{"formula": "Nb2VC2", "case": "(001) film, about 11 Å thick (on the ordered crystal's own axes), with Cr for the outermost V", "xc": "MS-B86bl", "DOS within ~0.2 eV of E_F [states/eV per atom]": 0.475, "spin polarisation in the vicinity of the Fermi level [%]": 19.97, "largest single-site spin moment (m_max) [Bohr magnetons]": 2.761}
{"formula": "Cu3Ni4(100) surface", "sg": "I4/mmm", "case": "3.7 Å film", "xc": "hybrid DFT (HSE06)", "DOS within ~0.2 eV of E_F [states/eV per atom]": 0.290, "spin polarisation in the vicinity of the Fermi level [%]": -13.66, "largest single-site spin moment (m_max) [Bohr magnetons]": 1.136}
{"formula": "LiPF6", "sg": "Fm-3m", "xc": "hybrid DFT (HSE06)", "calculated min. direct gap [eV]": 10.35}
{"formula": "AgAuMgSr", "sg": "R3m", "xc": "DFT (PBEsol)", "Debye temperature Θ_D from the average sound velocity [K]": 201.3}
{"formula": "HfN", "sg": "P63/mmc", "measured": "HfN (Fm-3m): band gap 0 eV (a metal, no gap)", "xc": "vdW-DF3-opt2", "calculated bandgap energy [eV]": 0.00}
{"formula": "orthorhombic MoSrO3", "measured": "MoSrO3 (perovskite, Pm-3m): density 6.12 g/cm³ (from unit-cell volume)", "xc": "DFT (PBEsol)", "a [angstrom]": 5.585, "unit-cell parameter b [angstrom]": 7.898, "c [angstrom]": 5.586, "ρ_calc [g/cc]": 6.243, "average distance from each atom to its closest neighbor [angstrom]": 2.131, "mean Mo–neighbor distance (6 nearest neighbors) [angstrom]": 1.975}
{"formula": "SrPdAgSi2", "sg": "I-4m2", "case": "(100) surface, 4.3 Å film", "xc": "DFT (r2SCAN)", "calculated bandgap energy [eV]": 0.00}
{"formula": "ZnSnO2(001) surface", "sg": "P-1", "case": "13.3 Å film", "xc": "PET-OMAD-S (machine-learned potential)", "surface energy per unit area [J/m^2]": 0.31}
{"formula": "hexagonal Li3Sb", "sg": "P63/mmc", "measured": "volume 19.88 Å³/atom (diffraction)", "xc": "SevenNet-l3i5 (machine-learned potential)", "volume per atom [Å3/atom]": 20.0}
{"formula": "Sn2Rh3Y", "sg": "P6mm", "xc": "vdW-DF3-opt2", "DOS within ~0.4 eV of E_F [states/eV per atom]": 0.343}
{"formula": "Ga2V2O7", "sg": "C2/m", "xc": "PET-OMat-S (machine-learned potential)", "bulk modulus B [GPa]": 139}
{"formula": "BaCa2Br6", "sg": "P-31m", "xc": "r2SCAN+D3(BJ)+SOC", "remark": "doubtful", "electron effective mass m* [m0]": 0.36}
{"formula": "Zn6Cu5Pt", "sg": "Immm", "case": "Cu_Zn[0] defect (next to 7 Cu, 1 Pt and 4 Zn), 36-atom cell", "xc": "DFT (r2SCAN)", "remark": "doubtful: it relaxed to a cell whose proportions differ from the given one's by over 8%", "DOS within ~0.4 eV of E_F [states/eV per atom]": 0.263}
{"formula": "HgLiRb2F6", "sg": "Fm-3m", "xc": "DFT (PBEsol)", "remark": "doubtful", "ν_VRH": 0.346, "polycrystalline transverse sound velocity [km s⁻¹]": 1.659, "Debye temperature Θ_D from the average sound velocity [K]": 224.3}
{"formula": "ZnCd2S2Te", "sg": "P3m1", "xc": "PBEsol+D3(BJ)", "calculated bandgap energy [eV]": 0.00}
{"formula": "GaInPd2Ti2", "sg": "P-6m2", "case": "Ga_In[0] defect, 36-atom cell", "xc": "DFT (r2SCAN)", "DOS within ~0.4 eV of E_F [states/eV per atom]": 0.689}